Simulation summary

When Na$_{3}$Ba$_{3}$As$_{2}$Bi (P$\bar{6}$2m) is calculated with HISS+SOC, the calculated band-gap energy is 1.23 eV.
When Cu2GeS3 (Imm2) is calculated with DFT-r2SCAN, the density of states within about 0.4 eV of the Fermi energy is 0.110 states/eV per atom.
When TiIrAl5 (P4/mmm) is calculated with DFT-HSE06, the density of states within about 0.4 eV of the Fermi energy is 0.313 states/eV per atom.
When neutral B$_{i}$ in Ba$_{2}$MgPd$_{4}$Sb$_{3}$ (P$\bar{4}$m2) (30 atoms per supercell, pure elements as reference) is calculated with MACE-MPA-0 (machine-learned potential), the ΔE$_{f}$ is 2.30 eV.
We ran r2SCAN+SOC on Ca10InHg5 (Cmmm) (close pair) and found that its density of states within about 0.4 eV of the Fermi energy is 0.799 states/eV per atom.
When Zr2ZnC (Cmcm) is calculated with BEEF-vdW, the density of states within about 0.2 eV of the Fermi energy is 0.471 states/eV per atom.
We ran DFT-r2SCAN on ScFe6Ge6 (P6/mmm) (remark: not the ground state) and found that its density of states within about 0.4 eV of the Fermi energy is 0.473 states/eV per atom, its near-E$_{F}$ spin polarization is -12.02 % and its maximum site-projected spin moment is 2.461 Bohr magnetons. When ScFe6Ge6 (P6/mmm) is measured, the ordered moment is 1.52 μB (for Fe, 2 K, powder neutron diffraction).
We ran DFT-HSE06 on Pt substituting for Zr in a sheet of HfZrSnSe6 (1 in 4) (remark: doubtful: it includes the strain energy of another functional's geometry) and found that its ΔE$_{sub}$ is 3.12 eV.
We ran DFT-HSE06 on a (0001)-cut slab of Ir$_{2}$In$_{3}$ (thickness of about 11 Å, with substitution of the outermost In by Cd) and found that its calculated band-gap energy is 0.00 eV.
We ran DFT-PBEsol on Zn substituting for In in Sc3InS (R-3m) (1 in 7) and found that its density of states within about 0.4 eV of the Fermi energy is 0.553 states/eV per atom.
We ran DFT-PBEsol on neutral V$_{Sn}$ (site 2 of 3) in InAuNiSn (P3m1) (36 atoms per supercell) and found that its density of states within about 0.4 eV of the Fermi energy is 0.441 states/eV per atom.
When neutral Li$_{P}$ in LiEuPSe$_{4}$ (Ama2) (28 atoms per supercell) is calculated with DFT-PBEsol, the density of states within about 0.4 eV of the Fermi energy is 1.263 states/eV per atom, the near-E$_{F}$ spin polarization is 91.11 %, the total spin moment per cell is 26 Bohr magnetons and the maximum site-projected spin moment is 6.631 Bohr magnetons.
We ran DFT-PBEsol on a neutral La-on-Al antisite in LaCuAlSi2 (I-4m2) (25-atom cell, from the pure elements) and found that its ΔE$_{f}$ is 1.94 eV.
We ran TM on B$_{5}$As$_{3}$Sb$_{2}$ (C2) (remark: doubtful: it includes the strain energy of another functional's geometry) and found that its formation energy is 0.16 eV per atom.
We ran HISS on a (001)-cut slab of SrPtIn (thickness ≈ 14 Å, indices referred to the ordered cell, Ni substituted for the outermost Pt) and found that its calculated band-gap energy is 0.00 eV.
We ran DFT-HSE06 on potassium bismuth disulfide(10$\bar{1}$0) surface (P$\bar{3}$m1) (slab thickness = 10.5 Å) and found that its electron affinity χ is 3.19 eV.
When SiAsS (P$\bar{1}$) is calculated with HSE06+D3, the calculated band-gap energy is 2.01 eV.
We ran HISS on Se$_{Cu}$ in dicalcium cuprate (Immm) (1 of 5 replaced) and found that its density of states within about 0.4 eV of the Fermi energy is 0.056 states/eV per atom.
When neutral V$_{Ni}$ (site 3 of 4) in Mn$_{2}$Ni$_{9}$Sb (P4/mmm) (48 atoms per supercell, pure elements as reference) is calculated with GAM (remark: doubtful: it includes the strain energy of another functional's geometry), the ΔE$_{f}$ is 2.39 eV.
We ran DFT-PBEsol on Cd$_{In}$ (site 5 of 6) in In$_{6}$Al$_{2}$P$_{5}$Sb$_{3}$ (Pm) (1 of 12 replaced) and found that its ΔE$_{sub}$ is 0.19 eV.
When NaH$_{3}$ZnO$_{3}$(100) surface (P4$_{2}$bc) (slab thickness = 10.7 Å) is calculated with HSEsol, the calculated minimum direct band gap is 4.328 eV.
We ran DFT-r2SCAN on Rh$_{2}$Te (P31m) and found that its unit-cell parameter a is 6.814 angstrom and its cell length c is 3.740 angstrom.
When Cs$_{2}$Cu$_{2}$Cd$_{2}$Se$_{3}$S (Cm) is calculated with DFT-r2SCAN, the formation energy is -0.85 eV per atom.
We ran MACE-MPA-0 (machine-learned potential) on the (110) surface of CaY3Bi4 (P2/c) (11.2 Å film) and found that its surface energy is 0.60 J/m^2.
When SiSbSe3 (R-3) is calculated with TASK, the reciprocal of the direction-averaged inverse hole effective mass is 0.610 m_0.
When pyrite-type magnesium ditelluride(110) surface (slab thickness = 7.4 Å) is calculated with revTPSS, the ionisation energy is 4.85 eV.
When RbFeO$_{6}$I (P312) is calculated with r2SCAN+rVV10 (remark: doubtful), the electron effective mass is 6.48 m_0.
When SrCrMn2F8 (Cmmm) is calculated with r2SCAN+rVV10 (remark: not the ground state), the electron effective mass is 0.58 m_0.
We ran DFT-r2SCAN on La$_{2}$Pt$_{4}$AlSi$_{3}$ (C222) and found that its density of states within about 0.4 eV of the Fermi energy is 0.510 states/eV per atom.
We ran r2SCAN+D3(BJ)-ATM on TaMoS$_{3}$Se (P3m1) and found that its density of states within about 0.4 eV of the Fermi energy is 0.341 states/eV per atom.
When PdAu$_{2}$Sn$_{2}$Sb$_{2}$(110) surface (C2/m) (slab thickness = 11.9 Å) is calculated with DFT-r2SCAN, the density of states within about 0.2 eV of the Fermi energy is 0.351 states/eV per atom.
We ran EAM (force field) on Ni$_{3}$AgCu$_{2}$Al$_{8}$ (Pm) (remark: doubtful: it relaxed to a cell whose proportions differ from the given one's by over 8%) and found that its isotropic aggregate V$_{S}$ is 2.652 km/s and its Debye temperature from elastic wave velocities is 360.3 K.